As measured, undoped AgAlO2 (3-layer polytype, R-3m) has a band gap of 3.2 eV (powder, diffuse reflectance). Calculations on substitutional Ir on the Al site in delafossite AgAlO2 (space group R-3m, no. 166) (substitution level 1/7) with HSE yield a calculated largest spacing between adjacent energy levels near the Fermi level of 1.994 eV and a calculated occupied-unoccupied gap of 1.994 eV.
With HSE, we obtain for Sn substituting for Zr (next to 3 S and 3 Se) in a sheet of Zr2TiS3Se3 (1 in 6) a calculated largest spacing between adjacent energy levels near the Fermi level of 0.771 eV and a calculated occupied-unoccupied gap of 0.771 eV.
Experiment gives undoped In2Ge2O7 (C2/m) a band gap of 4.43 eV. Calculations on substitutional Bi on the In site in In2Ge2O7 (space group I41/amd, no. 141) (substitution level 1/8) with r²SCAN yield a calculated largest spacing between adjacent energy levels near the Fermi level of 2.046 eV and a calculated occupied-unoccupied gap of 2.046 eV.
With HSE, we obtain for substitutional H on the O site (3-fold site) in LaAlGeO5 (space group C2/c, no. 15) (substitution level 1/20) a calculated largest spacing between adjacent energy levels near the Fermi level of 5.257 eV and a calculated occupied-unoccupied gap of 0.000 eV.
Calculations on a neutral Ge-site vacancy in Cs2GeSe4 (space group P-1, no. 2) (calculated in a cell of 28 atoms) with GGA-PBEsol yield a calculated largest spacing between adjacent energy levels near the Fermi level of 1.151 eV and a calculated occupied-unoccupied gap of 1.151 eV.
Calculations on ordered AgIn0.5Al0.5Te2 (space group I-4, no. 82) with HSE yield a calculated largest spacing between adjacent energy levels near the Fermi level of 1.559 eV and a calculated occupied-unoccupied gap of 1.559 eV.
Calculations on Sr2AlGeAs (space group P-1) with SOGGA11 yield a calculated largest spacing between adjacent energy levels near the Fermi level of 0.280 eV and a calculated occupied-unoccupied gap of 0.280 eV.
Experimentally, undoped CuAlS2 (chalcopyrite, I-42d) has a band gap of 3.5 eV (298 K). Calculations on substitutional Zn on the Cu site in CuAu-ordered CuAlS2 (substitution level 1/16) with SCAN+rVV10 yield a calculated largest spacing between adjacent energy levels near the Fermi level of 1.861 eV and a calculated occupied-unoccupied gap of 0.000 eV.
With HSE, we obtain for substitutional Ge on the Sb site in Ca2MnSbO6 (space group C2/m, no. 12) (substitution level 1/4) (remark: not the ground state) a calculated largest spacing between adjacent energy levels near the Fermi level of 0.772 eV, a calculated occupied-unoccupied gap of 0.000 eV, a M_tot per cell of 15 μ_B and a largest on-site spin moment of 3.672 μ_B.
Calculations on ordered PbS0.75Se0.25 (space group Pmmm, no. 47) with HSE yield a calculated largest spacing between adjacent energy levels near the Fermi level of 0.727 eV and a calculated occupied-unoccupied gap of 0.727 eV.
Experimentally, ZnAs2 (P21/c) has a band gap of 0.92 eV. Calculations on ZnAs2 (space group P21/c, no. 14) with HSE yield a calculated largest spacing between adjacent energy levels near the Fermi level of 0.966 eV and a calculated occupied-unoccupied gap of 0.966 eV.
Experiment gives undoped Zn3Ta2O8 (C2/c) a band gap of 4.5 eV (powder, UV-Vis diffuse reflectance). Calculations on substitutional Cd on the Zn site (site 1 of 2) in Zn3Ta2O8 (space group C2/c, no. 15) (substitution level 1/6) with GGA-PBEsol yield a calculated largest spacing between adjacent energy levels near the Fermi level of 3.371 eV and a calculated occupied-unoccupied gap of 3.371 eV.